Calculated properties

According to LDA, AlBN₂ (P4̄m2) (remark: doubtful: the cell and its end members may not have kept one structure) has an energy of mixing from BN and AlN in the F-43m structure of 327.8 meV/atom.
According to GGA-PBEsol, Nb₂CSi (P6̄m2) (remark: without LO-TO splitting) has a highest zone-center phonon frequency of 636 cm-1.
When CaMg2Bi2 (P-3m1) is measured, the volume is 29.76 Å³/atom (diffraction). According to GGA-PBEsol, CaMg₂Bi₂ (P3̄m1) has a volume of 29 Å³/atom.
Experiment gives Si (Fd-3m) at ambient pressure a refractive index of 3.49 (median index). Experiment gives Si (diamond, Fd-3m) at ambient pressure an electronic permittivity of 12. At the LDA level, diamond cubic silicon (3 GPa) shows a mean electronic relative permittivity of 13.25, a long-wavelength refractive index (mean over directions) of 3.640 and a birefringence (extraordinary less ordinary index) of 0.000.
According to r²SCAN, TiTaC2 (P4/mmm) has a density of states within about 0.2 eV of the Fermi level of 0.281 states/eV per atom, a mean Fermi velocity of 7.388 10⁵ m/s, a shear modulus (Hill average) of 230.2 GPa, a Young's modulus (Hill average) of 551.6 GPa, an elastic constant C11 of 603.0 GPa and an elastic constant C12 of 182.0 GPa.
In the lab, unstrained AlN (P63mc) shows a density of 3.3 g/cm³ (ceramic, AlN > 97%). In the lab, unstrained AlN (wurtzite, P63mc) shows a = 3.11, c = 4.97 Å. According to GGA-PBEsol, wurtzite aluminum nitride (+1% isotropic strain within the (101̄0) plane) has a lattice constant c of 5.039 Å, a density of 3.204 g/cm³, a mean distance to the nearest neighbour of 1.897 Å, a shortest distance from N to its first shell of neighbours of 1.897 Å, a longest distance from N to its first shell of neighbours of 1.916 Å and a strain normal to the (10-10) plane of -0.631 %.
At the MACE-MPA-0 (machine-learned potential) level, Li₂CaPbO₄ (I4̄2m) shows an elastic constant C44 of 27.62 GPa, a Poisson's ratio (Hill average) of 0.363, a longitudinal speed of sound in a polycrystal of 4.123 km/s, a transverse speed of sound in a polycrystal of 1.911 km/s and an elastic Debye temperature of 272.2 K.
In experiments on unstrained GaAs (F-43m), the band gap is 1.35 eV (direct). At the r2SCAN+D3(BJ) level, zinc-blende gallium arsenide (-3% isotropic strain within the (001) plane) shows a calculated band gap of 1.2 eV.
At the MACE-MPA-0 (machine-learned potential) level, CuIr (P4/mmm) shows a lowest optical phonon at the zone centre (negative if imaginary) of 143.6 cm⁻¹.
At the MACE-MPA-0 (machine-learned potential) level, Hf₃MoAl₂N₂ (P3m1) shows a formation energy of -0.9 eV/atom.
When unstrained Cu2O (Pn-3m) is measured, the volume is 12.96 Å³/atom (diffraction). According to GGA-PBEsol, Cu2O (Pn-3m) (+0.5% uniaxial strain along [001]) has a volume of 13 Å³/atom.
According to GFN1-xTB (tight binding), zinc-blende beryllium selenide (-1.5% isotropic strain within the (001) plane) has an energy relative to the unstrained cell of 4.146 meV/atom and a mean in-plane stress, positive in tension of -2.663 GPa.